First-principles data

SnZn4SiO8 (F-43m) | PBEsol | volume: 11 Å^3/atom
Cu2Co3 (C2/m), +0.8% biaxial strain in the (100) plane | PBEsol | volume: 11 Å^3/atom
PtSc5Sb3 (P63/mcm) | MACE-MPA-0 (machine-learned potential) | volume: 22 Å^3/atom
PbSnO2 (P4mm), +1% uniaxial strain along [001] | PBE+D3 | volume: 20 Å^3/atom
W4TaGeSi9 (I4mm) | PBE | volume: 14 Å^3/atom
Nb2MoZr2N5 (R3m) | WC | volume: 11 Å^3/atom
WNbS2Se2 (P3m1) | PBE+D3(BJ) | volume: 19 Å^3/atom
ScLiAs2O7 (C2) | PBE | volume: 13 Å^3/atom
beta-Si3N4 (P63/m), +2.25% biaxial strain in the (11-20) plane | MACE-MPA-0 (machine-learned potential) | volume: 11 Å^3/atom; vs measured: unstrained Si3N4 (P63/m): volume = 10.40 Å³/atom (295 K, diffraction)
In2Ag2Si (Cm) | PET-MAD-S 1.6 (machine-learned potential) | volume: 20 Å^3/atom
GeSi11 (Pmm2), +2% uniaxial strain along [010] | LDA | volume: 20 Å^3/atom
InPd (Pm-3m), at 10 GPa | rSCAN | volume: 16 Å^3/atom
Re24Cr4Ti (I-43m) | PBE | volume: 15 Å^3/atom
SnTi2Ba3O9 (Pmm2) | vdW-DF2 | volume: 15 Å^3/atom
BiLi3 (P63/mmc) | PBEsol+D3 | volume: 20 Å^3/atom
MnI2 (C2/m) | r2SCAN+rVV10 | volume: 33 Å^3/atom
VTi3Hf2N6 (Cm), +1% uniaxial strain along [001] | PET-OMAD-S (machine-learned potential) | volume: 10 Å^3/atom
wurtzite LiCl | PET-OMat-S (machine-learned potential) | volume: 21 Å^3/atom; vs measured: LiCl (Fm-3m): volume = 17.00 Å³/atom (diffraction)
rock-salt YSb | PBE | volume: 30 Å^3/atom; vs measured: volume = 29.28 Å³/atom (diffraction)
Zn5STe4 (R3m), +2.4% biaxial strain in the (0001) plane | PET-OMat-S (machine-learned potential) | volume: 29 Å^3/atom
Sn4Te3Se (R3m) | PBEsol | volume: 30 Å^3/atom
TiHf2O6 (P-3m1), at 20 GPa | AM05 | volume: 9 Å^3/atom
cubic perovskite NbSrO3 | PBEsol | volume: 13 Å^3/atom; vs measured: NbSrO3 (Pnma): volume = 13.07 Å³/atom (diffraction)
NbZrN2 (P4/mmm) | LDA | volume: 11 Å^3/atom
Co2Ti3Si3 (P63/mcm) | PBE | volume: 13 Å^3/atom
Mn4LuSrO7 (Cc) | PBE+U | volume: 14 Å^3/atom
MnP-type NiSi, +0.5% uniaxial strain along [010] | PBE | volume: 12 Å^3/atom; vs measured: unstrained NiSi (Pnma): volume = 12.09 Å³/atom (diffraction)
SnFe6GeC2 (P4/mmm) | PET-OMat-S (machine-learned potential) | volume: 11 Å^3/atom
B2 MnNi (Pm-3m), +2% biaxial strain in the (001) plane | PBEsol | volume: 12 Å^3/atom; vs measured: unstrained MnNi (Pm-3m): volume = 13.23 Å³/atom (diffraction)
bct Sn (I4/mmm), -1.2% biaxial strain in the (110) plane | PBEsol | volume: 26 Å^3/atom; vs measured: unstrained Sn (I4/mmm): volume = 29.51 Å³/atom (diffraction)
Ru2HfTiN2 (P4mm) | LDA | volume: 12 Å^3/atom
Hg3Pb3S2Se4 (P4mm) | r2SCAN | volume: 26 Å^3/atom